Within r²SCAN+rVV10, Ni4CaP2 (P42/mnm) is found to have a volume of 12.6 Å³ per atom.
Within HSE, barium hexafluoropalladate (BaPdF6) (R-3m) is found to have a calculated band gap of 4.29 eV.
HfSrAs2 (R-3m) was studied in r²SCAN, where its volume equals 24.6 Å³ per atom.
In the lab, Ag3LiO2 (Ibam) shows a volume of 14.10 Å³/atom (diffraction). Within r²SCAN, Ag3LiO2 (Ibam) is found to have a volume of 14.0 Å³ per atom.
Cr2TlLiS4 (Imma) was studied in GGA-PBE, where its formation energy equals -0.67 eV per atom.
Within r²SCAN+rVV10, MnCuO3 (P-1) is found to have a calculated least direct gap of 0.32 eV.
triarsenic acid (H5As3O10) (P1) was studied in r²SCAN, where its calculated least direct gap equals 3.50 eV.
Sn3Pt2NiSc3 (P-62m) was studied in r²SCAN, where its density equals 9.28 g/cm³, its energy above competing phases equals -12 meV/atom, its cohesive energy equals 5.17 eV/atom and its states at Fermi level equals 0.23 per eV per atom.
TiMoCl6 (P312) was studied in r²SCAN+U+rVV10, where its density equals 3.06 g/cm³ and its energy above competing phases equals 6 meV/atom.
As measured, Na2O2 (P-62m) has a formation enthalpy of -504.6 kJ/mol (298 K). As measured, NaO (P-62m) has a volume of 12.40 Å³/atom (diffraction). Within a learned potential, on a structure that the potential relaxed and DFT didn't, NaO (P63/mmc) is found to have a volume by a learned potential, on a structure that it relaxed and DFT didn't of 12.19 Å³ per atom, a formation energy by a learned potential, on a structure that it relaxed and DFT didn't of -1.271 eV per atom and an energy above rivals by a learned potential, on a structure that it relaxed and DFT didn't of 14 meV per atom.
Cs4Al6O11 (C2/m) was studied in r²SCAN, where its density equals 4.24 g/cm³, its energy above competing phases equals 27 meV/atom and its cohesive energy equals 5.52 eV/atom.
Within HSE, FeMgNa2H6 (P-3m1) is found to have a calculated band gap of 3.40 eV.
GeTe2O6 (P-3) was studied in GGA-PBE, where its density equals 4.16 g/cm³, its energy above competing phases equals 144 meV/atom and its cohesive energy equals 4.09 eV/atom.
Within r²SCAN, MoSc2B4 (Imm2) is found to have a calculated band gap of 0.00 eV.
VHfF6 (R-3) was studied in r²SCAN+U, where its largest atomic moment equals 2.28 μB, its magnetisation equals 0.00 T and its lead of parallel spins over the best other order equals -1 meV per magnetic atom.
CrCs3F5 (P4/mbm) was studied in r²SCAN, where its density equals 4.60 g/cm³, its energy above competing phases equals 53 meV/atom and its cohesive energy equals 4.00 eV/atom.
Sn2Ti5S12 (C2/m) was studied in r²SCAN, where its magnetic moment equals 0.00 μB per atom.
SrIr2Si2 (I4/mmm) was studied in r²SCAN, where its density equals 9.84 g/cm³, its energy above competing phases equals -124 meV/atom, its cohesive energy equals 6.03 eV/atom and its states at Fermi level equals 0.24 per eV per atom.
β-dipotassium ditelluride was studied in r²SCAN+rVV10, where its shear modulus equals 7 GPa and its Young's modulus equals 19 GPa.
Within r²SCAN, RhCr3Cd2Te8 (C2/c) is found to have a calculated least direct gap of 0.33 eV.
Experimentally, NiAl3 (ε, Pnma) has a formation enthalpy of -150.7 kJ/mol, or -0.3905 eV/atom. Within r²SCAN, nickel trialuminide (NiAl3) (Cmcm) is found to have a formation energy of -0.36 eV per atom.
YLiSe2 (R-3m) was studied in DD-r²SCANH with spin-orbit coupling, where its excess of the least direct gap over the band gap by DD-r2SCANH equals 1.28 eV.
Experiment gives Zn2EuP2 (P-3m1) a saturation moment per atom of 1.4 μB (trigonal anti-La2O3 (CaAl2Si2) type, single crystal, in a saturating field, magnetisation versus field). Zn2EuP2 (P-3m1) was studied in r²SCAN+rVV10, where its largest atomic moment equals 6.77 μB, its magnetisation equals 0.84 T, its size of the spin polarisation at Fermi level equals 100 % and its lead of parallel spins over the best other order equals 4 meV per magnetic atom.
HgTlF3 (R3m) was studied in HSE, where its calculated band gap equals 3.92 eV.
Experimentally, AgInSe2 (I-42d) has a cohesive energy of 3.122 eV per atom (heat of atomization). Experimentally, AgInSe2 (chalcopyrite, I-42d) has a density of 5.81 g/cm³ (X-ray). silver indium selenide (AgInSe2) (R-3m) was studied in GGA-PBE, where its density equals 6.86 g/cm³, its energy above competing phases equals 101 meV/atom, its cohesive energy equals 2.84 eV/atom and its states at Fermi level equals 0.35 per eV per atom.
CrRaFrF5 (I4/mmm) was studied in r²SCAN+U+rVV10, where its density equals 6.01 g/cm³ and its energy above competing phases equals 96 meV/atom.
V2FeS6 (C2/m) was studied in r²SCAN, where its largest atomic moment equals 1.91 μB, its magnetisation equals 0.00 T and its size of the spin polarisation at Fermi level equals 0.0 %.
Within r²SCAN, Lu3Ni3Pb4 (I-43d) is found to have a magnetic moment of 0.00 μB per atom.
RbSiF5 (Pna21) was studied in PBE0, where its volume equals 15.0 Å³ per atom.
Within r²SCAN, HfCu2Te3 (C2/m) is found to have a magnetic moment of 0.00 μB per atom.
SrGe3 (I4/mmm) was studied in r²SCAN, where its formation energy equals -0.28 eV per atom.
MgB2C2 (P-3m1) was studied in r²SCANh, where its calculated least direct gap equals 2.75 eV and its density equals 2.57 g/cm³.